Calculated properties

With DFT-LDA, we obtain for Ru2AsS [Pmm2] (at 10 GPa) a lattice parameter along the a axis of 2.825 Å, a cell parameter along the b axis of 3.506 Å, a unit-cell parameter c of 5.625 Å, a D_calc of 9.213 g/cc, an avg. NN distance rNN of 2.350 Å and a minimum first-shell distance around Ru of 2.278 Å.
With HSEsol, we obtain for a sheet of HfSnSe4 (remark: doubtful: the step to a band edge, which was taken from another method's bands, may not hold here) a conduction band minimum below the vacuum level of 6.27 eV.
Calculations on the tantalum oxide Ta2O5 [Pmm2, no. 25] (+1.5% uniaxial strain along [010]) with PET-MAD-S 1.6 (machine-learned potential) yield a ΔE vs. the undeformed cell of 1.817 meV per atom and a uniaxial normal stress (compression negative) of 2.971 GPa.
Calculations on Y2NAs [P3m1] with PET-OMat-S (machine-learned potential) yield a ΔHf of -1.14 eV atom⁻¹.
Calculations on gamma-TiCu [P4/nmm, no. 129] with GGA-PBEsol yield a lattice parameter along the a axis of 3.082 Å, a unit-cell parameter c of 5.843 Å, a D_calc of 6.668 g/cc, an avg. NN distance rNN of 2.569 Å, a minimum first-shell distance around Ti of 2.608 Å and a maximum first-shell bond length around titanium of 3.125 Å. When it is measured, a = 3.107, c = 5.919 Å (γ, B11). When TiCu (amorphous) is measured, the density is 6.25 g/cm³.
With PBE+D3(BJ), we obtain for an ultrathin sheet of Ga4N3Cl3 (-1% uniaxial strain along a shortest lattice vector) an electron effective mass of 0.38 m_e.
With r2SCAN meta-GGA, we obtain for hedenbergite (CaFeSi2O6) (-2.25% uniaxial strain along [001], other dimensions held) a uniaxial normal stress (compression negative) of -6.241 GPa.
Calculations on Be3MnAu3Hg [R3] (+1.5% biaxial strain in the (0001) plane) with GGA-PBEsol yield a lattice parameter along the a axis of 7.187 Å, a unit-cell parameter c of 7.612 Å, a D_calc of 12.78 g/cc, an avg. NN distance rNN of 2.443 Å, a minimum first-shell distance around Be of 2.369 Å and a maximum first-shell bond length around beryllium of 2.810 Å.
Calculations on an ultrathin sheet of P2Se3 (+2% uniaxial strain in its plane, at right angles to a shortest lattice vector) with GGA-PBEsol yield a hole eff. mass (directional harmonic avg.) of 0.557 m_e, a ΔE vs. the undeformed cell of 2.264 meV per atom and a uniaxial membrane stress (negative in compression) of 0.791 N/m.
Calculations on the lead hafnium titanium oxide Pb2HfTiO6 [P4mm, no. 99] with GGA-PBE yield a hole eff. mass (directional harmonic avg.) of 0.500 m_e.
With LAK, we obtain for the potassium lithium tantalum oxide KLiTa2O6 [R3m, no. 160] (remark: doubtful) a hole eff. mass (directional harmonic avg.) of 1.992 m_e.
With PET-MAD-S 1.6 (machine-learned potential), we obtain for hexagonal-diamond Ge [P63/mmc, no. 194] a cell volume per atom of 23.0 Å3/atom. In experiments on Ge (Fd-3m), the volume is 22.64 Å³/atom (298 K, diffraction).
Calculations on rock-salt YN [Fm-3m] with HSE06 hybrid DFT yield a calculated E_gap of 1.08 eV. Experiment gives it a band gap of 1.5 eV.
Calculations on the lanthanum scandium tantalum oxide La2ScTaO7 [Cmmm, no. 65] with MACE-MPA-0 (machine-learned potential) yield a cell volume per atom of 14.5 Å3/atom.
With PET-OMat-S (machine-learned potential), we obtain for the yttrium gallium aluminum nitride YGaAl2N4 [P-42m, no. 111] a bulk modulus B of 154 GPa.
Calculations on Ti2Ta2Co5Ni [P4mm] (-1% uniaxial strain along [001]) with GGA-PBEsol yield a cell volume per atom of 12.6 Å3/atom.
Calculations on the magnesium cadmium zinc selenide MgCdZn3Se5 [R3m, no. 160] with MACE-MPA-0+D3(BJ) (machine-learned potential) yield a bulk modulus B of 56 GPa.
Calculations on WMo3Te8 [Pmm2] (+2% biaxial strain in the (010) plane) with rev-vdW-DF2 yield a calculated E_gap of 0.60 eV.
Calculations on NiSnH3 [Cmcm] with DFT-LDA yield a calculated E_gap of 0.00 eV.
With GGA-PBE, we obtain for the thallium niobium carbide TlNbC2 [P63mc, no. 186] (remark: doubtful: the gap is so narrow that the bands may be inverted) an electron effective mass of 0.17 m_e.
Calculations on intermetallic Li2Ag4PtNi [R-3m, no. 166] with PET-OMat-S (machine-learned potential) yield a lowest ω_opt(Γ) (< 0 if imaginary) of 55.03 cm^-1.
With GGA-PBEsol, we obtain for intermetallic ZrRh [Pm-3m, no. 221] a ΔHf of -0.75 eV atom⁻¹.
Calculations on Ge4TiSnO8 [P2/m] with GGA-PBEsol yield a ΔHf of -1.70 eV atom⁻¹.
With GGA-PBEsol, we obtain for the potassium lithium vanadium sulfide K2LiVS4 [Fddd, no. 70] a cell volume per atom of 24.9 Å3/atom.